Computed values

CdCl2 (space group R-3m), ε_biax = +3% in the (0001) plane | revPBE+D3(BJ) | energy relative to the unstrained structure: 8.335 meV/atom | mean in-plane normal stress in the tension-positive convention: 1.761 GPa
TiNbAl6 (space group C2/m), -2.4% biaxial strain in the (100) plane | PET-MAD-S 1.6 (machine-learned potential) | volume: 15.1 Å³ per atom
WZr2C3 (space group I4/mmm) | PBE | volume: 12.0 Å³ per atom
In2Ga5As7 (space group P1) | WC (remark: doubtful: it includes the strain energy of another functional's geometry) | E_f: -0.27 eV/atom
Sr2TiNbO6 (space group P4/mmm) | r²SCAN | average DOS within approximately ±0.2 eV of the Fermi level: 0.219 states/eV per atom
Ag3Co3CrO8 (space group R-3m) | PBE+U | volume: 11.3 Å³ per atom
SnGe (space group I-4m2), pressure: 4 GPa | PBEsol | unit-cell parameter a: 5.355 Å | c-axis lattice parameter: 2.979 Å | mass density: 7.439 g cm⁻³ | avg. NN distance rNN: 2.779 Å | shortest Sn–neighbor distance in the first coordination shell: 2.779 Å | maximum first-shell Sn–neighbour separation r_max: 2.979 Å
BN (space group P-6m2), -1% uniaxial strain parallel to [11-20] | r²SCAN | computed bandgap energy: 4.92 eV [measured: unstrained BN (P-6m2): optical gap 6.04 eV (deep-UV cryogenic micro-photoluminescence of the exciton)]
WVN2 (space group P4/mmm), on the lattice of ZrVN2 | r²SCAN (remark: doubtful) | degree of spin polarisation around EF: 9.61 % | maximum atom-resolved spin moment: 2.027 μB
MoNbSe2Te2 (space group P-6m2), pressure: 4.5 GPa | r²SCAN (remark: doubtful: the average over energy may be far from the value at the Fermi level itself, and can even change the other way) | average DOS within approximately ±0.2 eV of the Fermi level: 0.797 states/eV per atom
VCoCa2O6 (space group P4/mmm) | PBE (remark: doubtful) | maximum atom-resolved spin moment: 1.383 μB
ZnCd2MgS4 (space group P3m1), -1.2% uniaxial strain parallel to [11-20] | PET-MAD-S 1.6 (machine-learned potential) | energy relative to the unstrained structure: 0.647 meV/atom | axial stress under uniaxial loading (tensile positive): -0.708 GPa
GeSi3C3Sn (space group P3m1), +1% strain along the [1-100] axis, no transverse cell relaxation | revPBE+D3(BJ) | average DOS within approximately ±0.2 eV of the Fermi level: 0.159 states/eV per atom
Bi2Ba3O6 (space group I4/mmm) | r²SCAN | volume: 19.3 Å³ per atom
SnO, 2D sheet | MS2 | ionization energy: 5.66 eV
TiZrS4 (space group P-3m1) | MACE-MPA-0+D3(BJ) (machine-learned potential) | lowest Γ-point phonon frequency excluding acoustic modes (imaginary reported as negative): 26.85 cm^-1